Crystal & Symmetry & Case & Functional & Remark & Result & experiment \\
\hline
NaInCl$_4$ & R$\bar{3}$m, rhombohedral & at 1.5 GPa & PBE+D3(BJ) & - & average electron effective mass 0.46 mₑ & - \\
ScAl$_3$O$_6$ & R$\bar{3}$, rhombohedral & - & MACE-MPA-0+D3(BJ) (machine-learned potential) & - & B$_0$ 178 GPa & - \\
orthorhombic BaTiO$_3$ & - & at 2.5 GPa & DFT (PBEsol) & - & V/N 12.4 A^3/atom & BaTiO3 (Amm2) at ambient pressure: volume = 12.87 Å³/atom (diffraction) \\
Hf$_2$Zr$_3$N$_5$ & R$\bar{3}$m, rhombohedral & ε_[010] = +1%, uniaxial & PET-OMAD-S (machine-learned potential) & - & strain energy per atom 1.132 meV atom⁻¹; stress along the uniaxial loading direction (positive for tension) 3.098 GPa & - \\
AgCuSn & I4mm, tetragonal & at 4 GPa & DFT (PBEsol) & - & DOS within ~0.2 eV of E$_F$ 0.266 states/eV per atom; average Fermi velocity 10.67 10⁵ m/s & - \\
Ga$_4$PBi$_2$Sb & I$\bar{4}$2m, tetragonal & at 2 GPa & r2SCAN meta-GGA & - & V/N 26.9 A^3/atom & - \\
Fe$_3$Co$_2$Mn & P4/mmm, tetragonal & - & DFT (PBEsol) & - & ρ$_{calc}$ 8.564 g cm⁻³; average nearest-neighbor distance 2.422 Å; unit-cell parameter a 2.790 Å; c lattice constant 8.477 Å; ⟨d⟩ from the Mn site to its 14 NNs 2.583 Å & - \\
Ba$_5$Cr$_5$O$_{14}$ & C2/m, monoclinic & - & PBE+U & - & unit-cell parameter a 10.08 Å; unit-cell edge length b 5.800 Å; c lattice constant 12.07 Å; lattice angle β of the conventional cell 90.20 deg & - \\
GdYGe$_2$ & Amm2, orthorhombic & (100) biaxial strain, ε = +1% & PET-OMat-S (machine-learned potential) & - & V/N 23.8 A^3/atom & - \\
Sn$_3$SO$_6$ & Cmcm, orthorhombic & at 2 GPa & DFT-LDA & - & V/N 15.1 A^3/atom & - \\
cubic SrVO$_3$ & Pm$\bar{3}$m, cubic & FM state & DFT-LDA & doubtful & max. atomic spin moment m$_s$ 0.001 Bohr magnetons & - \\
CdZnSSe & P3m1 & +3.6% uniaxial strain along [0001] & DFT (PBEsol) & - & calculated direct band gap 0.368 eV & Cd0.5Zn0.5S0.5Se0.5 (wurtzite, P63mc): band gap = 2.45 eV (film, 300 K, optical transmission) \\
W$_6$Mn$_6$C & Fd$\bar{3}$m, cubic & - & DFT (PBE) & - & net magnetic moment μ 0.00 Bohr magnetons per atom & - \\
tetragonal SrRuO$_3$ & I4/mcm, tetragonal & ε_[110] = +1%, uniaxial & DFT (PBE) & - & net magnetic moment μ 0.38 Bohr magnetons per atom & unstrained SrRuO3 (perovskite): saturation moment per atom = 0.32 μB (approximate, ground state) \\
SnSi$_4$C$_5$ & I$\bar{4}$, tetragonal & - & PBE+D3(BJ) & - & harmonic average of the effective mass of holes over crystal directions 0.494 mₑ & - \\
LiAsP$_3$O$_{10}$H & C2, monoclinic & - & DFT (PBE) & - & average electron effective mass 0.85 mₑ & - \\
Zn2VP2O9 & I4cm & - & PBE+U & - & max. atomic spin moment m$_s$ 1.100 Bohr magnetons & ordered moment = 0.66 μB (for V, 1.5 K, neutron powder diffraction) \\
purple plague (AuAl$_2$) & Fm$\bar{3}$m, cubic & ε_[001] = -0.8%, uniaxial & EAM (force field) & - & V/N 19.9 A^3/atom & unstrained AuAl2 (Fm-3m): volume = 18.00 Å³/atom (diffraction) \\
K$_2$SeBr$_6$ & Fm$\bar{3}$m, cubic & ε_[110] = -0.5%, uniaxial & DFT (PBE) & - & strain energy per atom 0.051 meV atom⁻¹; stress along the uniaxial loading direction (positive for tension) -0.076 GPa & - \\
Ru$_3$Ga$_4$ & C2/m, monoclinic & (100) biaxial strain, ε = +0.5% & revPBE & - & DOS within ~0.2 eV of E$_F$ 0.751 states/eV per atom & - \\
Cs$_2$HfF$_6$ & P$\bar{3}$m1, trigonal & - & DFT (PBE) & doubtful: it includes the strain energy of another functional's geometry & formation energy from the elements -3.42 eV per atom & - \\
SnSiGe2 & Cm & -1% uniaxial strain along [100] & GFN1-xTB (tight binding) & - & V/N 25.1 A^3/atom & - \\
ScLuO$_3$ & P3m1, trigonal & - & SevenNet-l3i5+D3(BJ) (machine-learned potential) & - & lowest zone-center optical phonon frequency (negative if imaginary) 144.0 cm-1 & - \\
Si$_2$GeN$_4$ & P2$_1$/m, monoclinic & - & DFT (PBEsol) & - & calculated direct band gap 3.775 eV & - \\